DFT results

tetragonal Ca2Mo2NO5 in P4/mmm, No. 123 | HSE06 | D(E) averaged from about 0.2 eV below to about 0.2 eV above EF: 0.182 states/eV per atom
orthorhombic Ta2TiMoSi4 in Pmm2, No. 25, +1% strain along the [010] axis, no transverse cell relaxation | PBEsol | D(E) averaged from about 0.2 eV below to about 0.2 eV above EF: 0.438 states/eV per atom | strain energy per atom: 1.521 meV atom⁻¹ | σ_uniaxial (tensile > 0): 3.457 GPa
orthorhombic CSi3 in Pmmn, No. 59 | HSE06 | D(E) averaged from about 0.2 eV below to about 0.2 eV above EF: 0.018 states/eV per atom
rhombohedral In4AlN4Sb in R3m, No. 160 | SOGGA | D(E) averaged from about 0.2 eV below to about 0.2 eV above EF: 0.154 states/eV per atom
cubic Fe4PtPd in F-43m, No. 216 | r2SCAN+rVV10 | D(E) averaged from about 0.2 eV below to about 0.2 eV above EF: 0.481 states/eV per atom | spin polarisation near the Fermi level: -53.21 % | largest single-site spin moment (m_max): 2.845 μ_B
GeSnS2Te2 in P-3m1, on the lattice of HfSnS2Te2 | r2SCAN | D(E) averaged from about 0.2 eV below to about 0.2 eV above EF: 0.314 states/eV per atom
rhombohedral InSbTe2 in R3m, No. 160 | SCAN | D(E) averaged from about 0.2 eV below to about 0.2 eV above EF: 0.064 states/eV per atom
tetragonal MnCdS2 in P-4m2, No. 115, in the MnCoS2 lattice | LDA | D(E) averaged from about 0.2 eV below to about 0.2 eV above EF: 0.911 states/eV per atom | mean magnitude of the group velocity on the Fermi surface: 2.298 10⁵ m/s | spin polarisation near the Fermi level: -30.39 % | largest single-site spin moment (m_max): 3.060 μ_B
trigonal TiW3C2N2 in P3m1, No. 156 | AM05 | D(E) averaged from about 0.2 eV below to about 0.2 eV above EF: 0.450 states/eV per atom | largest single-site spin moment (m_max): 0.000 μ_B
orthorhombic Sn2PbSi5 in Cmm2, No. 35 | r2SCAN | D(E) averaged from about 0.2 eV below to about 0.2 eV above EF: 0.047 states/eV per atom
tetragonal V2Se in P4/nmm, No. 129 | r2SCAN+D3(BJ) | D(E) averaged from about 0.2 eV below to about 0.2 eV above EF: 0.743 states/eV per atom
tetragonal PdAl6 in P4/mmm, No. 123 | r2SCAN | D(E) averaged from about 0.2 eV below to about 0.2 eV above EF: 0.396 states/eV per atom
tetragonal VTa8 in I4/mmm, No. 139, in the VMo8 lattice | r2SCAN+SOC | D(E) averaged from about 0.2 eV below to about 0.2 eV above EF: 1.173 states/eV per atom
orthorhombic PdO2F in C2221, No. 20, biaxially strained by +1.5% in the (010) plane | OFR2 | D(E) averaged from about 0.2 eV below to about 0.2 eV above EF: 0.492 states/eV per atom
PtS in F-43m | M06-SX | D(E) averaged from about 0.2 eV below to about 0.2 eV above EF: 0.630 states/eV per atom | mean magnitude of the group velocity on the Fermi surface: 8.753 10⁵ m/s
FeSn in P6/mmm, on the lattice of FeGe | TM | D(E) averaged from about 0.2 eV below to about 0.2 eV above EF: 0.710 states/eV per atom | spin polarisation near the Fermi level: -57.69 % | largest single-site spin moment (m_max): 1.326 μ_B; vs experiment: unstrained FeSn (hexagonal kagome (CoSn type), P6/mmm): ordered moment = 1.85 μB (for Fe, 100 K)
tetragonal Ti4AgAl5 in P4/mmm, No. 123, +2.4% strain along the [001] axis, no transverse cell relaxation | r2SCAN | D(E) averaged from about 0.2 eV below to about 0.2 eV above EF: 0.661 states/eV per atom | strain energy per atom: 4.405 meV atom⁻¹ | σ_uniaxial (tensile > 0): 3.877 GPa
tetragonal V4Mo3Ni in P4/mmm, No. 123 | TPSS | D(E) averaged from about 0.2 eV below to about 0.2 eV above EF: 0.995 states/eV per atom | spin polarisation near the Fermi level: 13.05 % | largest single-site spin moment (m_max): 0.382 μ_B
LaPd2Al2 in P4/nmm, +1.5% biaxial strain in the (001) plane, other dimensions held | optPBE-vdW | D(E) averaged from about 0.2 eV below to about 0.2 eV above EF: 0.714 states/eV per atom | strain energy per atom: 5.072 meV atom⁻¹ | average in-plane stress (tensile positive): 2.666 GPa
trigonal HfNbPtS6 in P3m1, No. 156, biaxially strained by -4.5% in the (0001) plane | r2SCAN+D3(BJ) | D(E) averaged from about 0.2 eV below to about 0.2 eV above EF: 0.241 states/eV per atom | strain energy per atom: 56.13 meV atom⁻¹ | average in-plane stress (tensile positive): -10.35 GPa
tetragonal Ag2Al3 in I4/mmm, No. 139 | r2SCAN | D(E) averaged from about 0.2 eV below to about 0.2 eV above EF: 0.226 states/eV per atom
bcc Sb | MN15-L | D(E) averaged from about 0.2 eV below to about 0.2 eV above EF: 0.611 states/eV per atom | mean magnitude of the group velocity on the Fermi surface: 14.59 10⁵ m/s
orthorhombic Sc2AgZn in Pmma, No. 51, +1.5% biaxial strain parallel to (001), zero out-of-plane strain | PBEsol | D(E) averaged from about 0.2 eV below to about 0.2 eV above EF: 0.892 states/eV per atom | strain energy per atom: 4.848 meV atom⁻¹ | average in-plane stress (tensile positive): 2.763 GPa
Mn2Fe3Al in P4/mmm | PBEsol+SOC | D(E) averaged from about 0.2 eV below to about 0.2 eV above EF: 1.047 states/eV per atom | largest single-site spin moment (m_max): 1.811 μ_B | magnitude of the largest atomic orbital magnetic moment: 0.035 μ_B